Simulation summary

Measurements on ZrZn (Pm-3m) find a volume of 18.56 Å³/atom (diffraction). With r²SCAN+rVV10, we obtain for CsCl-type ZrZn a mean atomic volume of 18.2 Å³/atom.
Calculations on CeAuNS (P4/nmm, tetragonal) (no spin) with DFT (r2SCAN) yield a mean atomic volume of 17.7 Å³/atom.
Calculations on Mn2V7O11 (P-1, triclinic) with r²SCAN+U yield a mean atomic volume of 10.1 Å³/atom.
With r²SCAN+rVV10, we obtain for antifluorite Rb2Te a mean atomic volume of 50.7 Å³/atom.
Calculations on Fe3TiTe4 (P-43m) with DFT (r2SCAN) yield a mean atomic volume of 27.2 Å³/atom.
Measurements on GaF3 (R-3c) find a volume of 11.77 Å³/atom (293 K, diffraction). Calculations on α-GaF3 with r²SCAN+U yield a mean atomic volume of 11.5 Å³/atom.
With optB86b-vdW, we obtain for RhO(OH) (R3m) a mean atomic volume of 9.3 Å³/atom.
In the lab, Li3AlH6 (R-3) shows a volume of 8.94 Å³/atom (diffraction). With DFT (PBE), we obtain for Li3AlH6 (R-3, rhombohedral) a mean atomic volume of 8.8 Å³/atom.
Experiment gives CsAuTe (Pmma) a volume of 39.55 Å³/atom (diffraction). Calculations on CsAuTe (Pmma) with hybrid DFT (HSE06) yield a mean atomic volume of 42.5 Å³/atom.
With DFT (r2SCAN), we obtain for K3(B2H7)(B12H12) (P1, triclinic) (no spin) a mean atomic volume of 10.7 Å³/atom.
Calculations on RbFeSe2 (C2/c, monoclinic) with DFT (r2SCAN) yield a mean atomic volume of 30.3 Å³/atom.
With DFT (PBEsol), we obtain for ThPt5Sn (R-3m, rhombohedral) a mean atomic volume of 18.2 Å³/atom.
Experimentally, BaVS3 (P63/mmc) has a volume of 21.97 Å³/atom (diffraction). With DFT (r2SCAN), we obtain for BaVS3 (P21/c, monoclinic) a mean atomic volume of 23.9 Å³/atom.
Calculations on La3Pd3SbP2 (P63mc) with DFT (r2SCAN) yield a mean atomic volume of 22.7 Å³/atom.
Calculations on KAg2As (I41/amd, tetragonal) with HSEsol yield a mean atomic volume of 31.7 Å³/atom.
Calculations on LaPtP (I41md, tetragonal) with DFT (PBE) yield a mean atomic volume of 21.4 Å³/atom.
Experiment gives CaTiN2 (Pmmn) a volume of 13.41 Å³/atom (293 K, diffraction). With DFT (r2SCAN), we obtain for CaTiN2 (P4/nmm, tetragonal) a mean atomic volume of 13.4 Å³/atom.
Calculations on LiCuGe (Fmmm) with DFT (r2SCAN) yield a mean atomic volume of 14.4 Å³/atom.
With r²SCAN+U, we obtain for Li2NiF4 (Imma, orthorhombic) a mean atomic volume of 10.1 Å³/atom.
Calculations on RbMgNbO4 (P21/m, monoclinic) with r²SCAN+rVV10 yield a mean atomic volume of 15.3 Å³/atom.
With DFT (r2SCAN), we obtain for LiSrCaAu (F-43m, cubic) a mean atomic volume of 27.6 Å³/atom.
With DFT (r2SCAN), we obtain for ThNF (R-3m, rhombohedral) a mean atomic volume of 15.7 Å³/atom.
Calculations on Mg2WN3 (C2/c) with DFT (r2SCAN) yield a mean atomic volume of 11.8 Å³/atom.
Measurements on Gd(OH)3 (P63/m) find a volume of 9.00 Å³/atom (diffraction). With r²SCAN+rVV10, we obtain for Gd(OH)3 (Cmcm, orthorhombic) a mean atomic volume of 9.7 Å³/atom.
Calculations on K3TaSe5 (P21, monoclinic) (no spin) with r²SCAN+rVV10 yield a mean atomic volume of 27.6 Å³/atom.
With DFT (PBE), we obtain for Na2AuP (Cmcm, orthorhombic) a mean atomic volume of 22.1 Å³/atom.
With DFT (r2SCAN), we obtain for TiTaGaC (P63mc) a mean atomic volume of 13.9 Å³/atom.
Calculations on NaScCoH5 (P4/nmm, tetragonal) with DFT (r2SCAN) yield a mean atomic volume of 9.3 Å³/atom.
Calculations on SrMg2Pd (Cmcm) with DFT (r2SCAN) yield a mean atomic volume of 25.4 Å³/atom.
With r²SCAN+rVV10, we obtain for TaS2Cl2 (C2/m, monoclinic) a mean atomic volume of 21.5 Å³/atom.
Calculations on La2EuS2F4 (I4/mmm) with DFT (r2SCAN) yield a mean atomic volume of 18.1 Å³/atom.
With hybrid DFT (HSE06), we obtain for Li3LuBi2 (P-3m1, trigonal) a mean atomic volume of 22.0 Å³/atom.